compound  symmetry  system  method  remark  result  measured
cubic SiGe7  P-43m  -  GGA-PBE  -  a-axis length 5.714 angstrom; density 4.776 g cm⁻³; nearest-neighbor distance averaged over all atoms 2.458 angstrom; minimum first-shell coordination distance d_min of Ge 2.442 angstrom; longest Ge–neighbour distance in the first coordination sphere 2.485 angstrom  -
hcp cobalt  -  -1.6% biaxial strain in the (0001) plane  GGA-PBEsol  doubtful  average Fermi velocity 3.566 10⁵ m/s; strain energy Es 9.654 meV/atom  -
rhombohedral ScLaBiFeO6  R3  -  r2SCAN+rVV10  -  computed band-gap energy 1.79 eV  -
monoclinic AlB3As4  C2/m  -  LDA  doubtful: it includes the strain energy of another functional's geometry  formation energy per atom 0.33 eV atom⁻¹  -
rhombohedral In6WO12  R-3  +0.75% biaxial strain in the (0001) plane  MACE-MPA-0 (machine-learned potential)  -  cell volume per atom 13.0 Å3/atom  unstrained In6WO12 (R-3): volume = 12.19 Å³/atom (diffraction)
orthorhombic Fe2PdNi9  Cmmm  -  EAM (force field)  -  cell volume per atom 11.4 Å3/atom  -
IrCuF8  Imm2  -1.5% uniaxial strain along [100]  GGA-PBEsol  -  longest Ir–neighbour distance in the first coordination sphere 1.925 angstrom; avg. transverse strain εT 0.412 %  -
cubic Ba2SnTiO6  Fm-3m  -  GGA-PBEsol  -  lowest optical phonon frequency at Γ (imaginary shown as negative) 120.3 1/cm; relative permittivity εr (electronic contribution, averaged over directions) 5.313; orientationally averaged refractive index in the long-wavelength limit 2.305; linear birefringence (e-ray index minus o-ray index) 0.000  -
tetragonal CoRu  P4/nmm  -  GGA-PBEsol  -  formation energy per atom 0.15 eV atom⁻¹  -
trigonal TaNbC2  P-3m1  -  GGA-PBEsol  -  density 11.00 g cm⁻³; nearest-neighbor distance averaged over all atoms 2.209 angstrom; a-axis length 3.120 angstrom; lattice parameter c 10.66 angstrom; mean C-site bond distance (CN = 6) 2.243 angstrom  -
L12 Ni3Fe  Pm-3m  +0.8% biaxial strain in the (110) plane  GGA-PBEsol  doubtful  average Fermi velocity 3.158 10⁵ m/s  -
L12 NbRu3  Pm-3m  -  PBE+D3(BJ)  -  cell volume per atom 14.4 Å3/atom  -
orthorhombic Au5CuSn2  Pmm2  -  r²SCAN  -  density of states N(E) averaged over approximately EF ± 0.2 eV 0.280 states/eV per atom  -
Ge3Hf3N8  P-6  -3% biaxial strain in the (0001) plane  r²SCAN  -  strain perpendicular to the (0001) plane 1.867 %  -
ReNi4  I4/m  -  GGA-PBEsol  -  cell volume per atom 11.1 Å3/atom  -
Ga3P2N  Cc  -  GGA-PBEsol  -  computed band-gap energy 1.07 eV  -
B5N3As2  Imm2  -  LAK  doubtful: it includes the strain energy of another functional's geometry  formation energy per atom -0.18 eV atom⁻¹  -
orthorhombic InAlPAs  Pmm2  -  GW (G0W0 from PBE)  -  computed direct band gap 1.471 eV  -
orthorhombic TaFe  Cmmm  -  GGA-PBEsol  -  density 13.83 g cm⁻³; a-axis length 3.307 angstrom; lattice parameter b 4.343 angstrom; mean Ta-site bond distance (CN = 14) 2.829 angstrom  -
monoclinic HfWTa2Si4  Pm  -  revTPSS  -  density of states N(E) averaged over approximately EF ± 0.2 eV 0.474 states/eV per atom  -
hexagonal EuAg5  P6/mmm  -0.5% biaxial strain in the (0001) plane  GGA-PBE  -  a-axis length 5.643 angstrom; lattice parameter c 4.714 angstrom; density 8.832 g cm⁻³; nearest-neighbor distance averaged over all atoms 2.909 angstrom; minimum first-shell coordination distance d_min of Eu 3.258 angstrom; longest Eu–neighbour distance in the first coordination sphere 3.676 angstrom  unstrained EuAg5 (CaCu5 type, P6/mmm): a = 5.62, c = 4.644 Å (powder)
orthorhombic In2GaAs3  Cmc21  -  LDA  doubtful: it includes the strain energy of another functional's geometry  formation energy per atom -0.22 eV atom⁻¹  -
tetragonal HfTa  P4/mmm  -  GGA-PBE  -  lowest optical phonon frequency at Γ (imaginary shown as negative) 84.32 1/cm  -
trigonal TiSiC2  P3m1  +0.8% biaxial strain in the (11-20) plane  GGA-PBEsol  -  a-axis length 3.261 angstrom; lattice parameter c 5.093 angstrom; density 3.564 g cm⁻³; nearest-neighbor distance averaged over all atoms 1.920 angstrom; minimum first-shell coordination distance d_min of C 1.888 angstrom; longest C–neighbour distance in the first coordination sphere 2.118 angstrom  -